Q: What does r²SCAN give for a sheet of InTe (R3m) (2 layers)?
A: The electron affinity is 3.95 eV.

Q: What does GGA-PBEsol give for ordered Zn0.5Cd0.5O (P4/mmm, no. 123) (remark: doubtful)?
A: The density of states within about 0.4 eV of the Fermi level is 0.046 states/eV per atom.

Q: What does PBE+D3(BJ) give for an ultrathin sheet of niobium disulfide (R-3m, no. 166) (4 monolayers)?
A: The work function is 5.36 eV.

Task: estimate the HSE03 result for Bi substituting for Ge in HfGeO4 (I41/a) (1 in 4).
Answer: calculated widest gap near the Fermi level 2.702 eV, calculated gap between filled and empty levels 0.743 eV, net spin moment of the cell 1 μB and largest spin moment on one atom 0.170 μB

Task: estimate the GGA-PBE result for InAlS3 (R3c, no. 161).
Answer: density 3.969 g/cm³, mean distance to the nearest neighbour 2.445 Å, lattice constant a 6.366 Å, lattice constant c 17.02 Å and mean distance from Al to its 6 nearest neighbours 2.465 Å

Q: What does r²SCAN give for the (1 0 0) TiIrSi2 surface (Pmn21, no. 31) (5.9 Å thin film) (remark: doubtful: it includes the strain energy of another functional's geometry)?
A: The surface energy is 1.50 J/m².

Task: estimate the revPBE result for RuVO3 (R3c, no. 161).
Answer: largest spin moment on one atom 1.233 μB

Task: estimate the LAK result for a neutral Si vacancy (site 3 of 3) in Sn3Si5 (Cmm2) (32-atom cell, Si-rich) (remark: doubtful: it includes the strain energy of another functional's geometry).
Answer: defect formation energy 1.70 eV

Q: What does r2SCAN+D4 give for As substituting for Se in antifluorite Li2Se (Fm-3m) (1 in 16)?
A: The net spin moment of the cell is 1 μB and the largest spin moment on one atom is 0.309 μB.

Task: estimate the PET-MAD-S 1.6 (machine-learned potential) result for B2 ruthenium aluminide.
Answer: longitudinal speed of sound in a polycrystal 6.546 km/s, transverse speed of sound in a polycrystal 3.666 km/s and elastic Debye temperature 513.5 K

Q: What does GGA-PBE give for ZrSiC2 (R3m, no. 160)?
A: The energy of formation is 0.00 eV per atom.

Task: estimate the PBE+D3(BJ) result for the (10-11) trigonal tellurium surface (8.4 Å thin film) (remark: doubtful: it includes the strain energy of another functional's geometry).
Answer: surface energy 0.77 J/m²

Task: estimate the GGA-PBEsol result for Pt5NiSi3 (Amm2) (remark: without LO-TO splitting).
Answer: top optical phonon 424 cm⁻¹

Task: estimate the LDA result for an ultrathin sheet of PbPTe3 (R-3, no. 148) (number of layers: 1) (remark: doubtful: it includes the strain energy of another functional's geometry).
Answer: energy of formation 0.02 eV per atom

Task: estimate the PBE+D3(BJ) result for ordered BeI1.5Br0.5 (Cm, no. 8).
Answer: hole mass (harmonic mean over directions) 2.119 m_e, shear modulus (Hill average) 5.92 GPa, Young's modulus (Hill average) 14.60 GPa, highest zone-centre vibration of the computed cell 523.8 cm⁻¹, energy of mixing from BeBr2 and BeI2 in the Ibam structure 5.637 meV/atom and Poisson's ratio (Hill average) 0.234

Q: What does GGA-PBEsol give for substitutional bismuth on the niobium site in a sheet of NbSSe (x_Bi = 14.3%)?
A: The density of states within about 0.4 eV of the Fermi level is 0.470 states/eV per atom.

Task: estimate the GGA-PBE result for the (110) surface of chalcopyrite ZnSiP2 (I-42d) (5.7 Å film).
Answer: mean distance to the nearest neighbour 2.246 Å, distance between the film's outermost nuclei 4.517 Å and shortest distance between two atoms 2.150 Å

Task: estimate the GGA-PBEsol result for ordered Cs0.5K0.5RbZrF6 (P3m1, no. 156).
Answer: energy of formation -3.42 eV per atom

Q: What does GGA-PBE give for the neutral silicon vacancy (site 1 of 2) in ordered Ge1.5Si1.5N4 (C2, no. 5) (28 atoms per supercell)?
A: The net spin moment of the cell is 4 μB and the largest spin moment on one atom is 0.263 μB.

Q: What does HSE06@PBE give for KYO2 (R-3m, no. 166)?
A: The calculated band gap is 5.81 eV.

Q: What does GGA-PBEsol give for substitutional hafnium on the niobium site in ordered KTa0.5Nb0.5O3 (Pm, no. 6) (1-in-4 replacement)?
A: The calculated widest gap near the Fermi level is 2.070 eV and the calculated gap between filled and empty levels is 0.000 eV.
Experiment gives undoped KTa0.5Nb0.5O3 (alloy) a band gap of 3.6 eV.

Q: What does GGA-PBE give for a (001) thin film of scandium monoselenide (around 8 angstroms thick, outermost scandium swapped out for indium)?
A: The work function is 4.23 eV.

Q: What does rev-vdW-DF2 give for a neutral molybdenum antisite on the sulfur site (next to 3 Mo) in ordered W0.5Mo0.5S2 (P-6m2, no. 187) (24 atoms per supercell)?
A: The calculated gap between filled and empty levels is 0.000 eV.

Task: estimate the PBE+D3(BJ) result for the neutral boron vacancy in RbBe2BO3F2 (R32, no. 155) (36 atoms per supercell).
Answer: calculated widest gap near the Fermi level 4.601 eV and calculated gap between filled and empty levels 0.000 eV
As measured, undoped RbBe2BO3F2 (R32) has an optical gap of 8.18 eV (UV absorption edge).

Q: What does r²SCAN give for the (11-20) Ni2AuIn2 surface (P3m1, no. 156) (8.6 Å thin film)?
A: The density of states within about 0.2 eV of the Fermi level is 0.498 states/eV per atom.

Q: What does LDA give for the (110) surface of SiO2 (C2221) (12.9 Å film)?
A: The electron affinity is 4.93 eV.
When SiO2 (amorphous) is measured, the electron affinity is 0.9 eV (298 K).

Task: estimate the PET-OMat-S+D3(BJ) (machine-learned potential) result for substitutional lead on the bismuth site in Zn2BiNbN4 (Pm, no. 6) (biaxially strained by -0.75% in the ordered crystal's own (010) plane, 1 out of 4).
Answer: substitution energy 0.27 eV

Task: estimate the GGA-PBEsol result for ordered Ba0.25Sr0.75 (Fm-3m, no. 225).
Answer: density 3.136 g/cm³, mean distance to the nearest neighbour 4.098 Å, lattice constant a 9.464 Å, mean distance from Ba to its 8 nearest neighbours 4.098 Å and mean distance from Sr to its 8 nearest neighbours 4.098 Å

Q: What does revPBE give for a neutral native sulfur interstitial in manganese sulfide (I-4m2, no. 119) (32-atom supercell, Mn-rich conditions) (remark: doubtful: it includes the strain energy of another functional's geometry)?
A: The defect formation energy is 3.08 eV.

Task: estimate the r²SCAN result for the (111) surface of In (Im-3m) (6.6 Å film) (remark: doubtful).
Answer: density of states within about 0.2 eV of the Fermi level 0.527 states/eV per atom

Task: estimate the GGA-PBEsol result for Ti6NbMoCo16 (I-42m, no. 121).
Answer: volume 11.8 Å³ per atom

Q: What does GGA-PBEsol give for substitutional indium on the germanium site in Ge2SiN4 (I-42d, no. 122) (x_In = 25%)?
A: The lattice constant a is 6.924 Å, the lattice constant c is 6.694 Å, the mean distance from the doped site to its 4 nearest neighbours is 2.038 Å and the change in volume per atom is 7.024 %.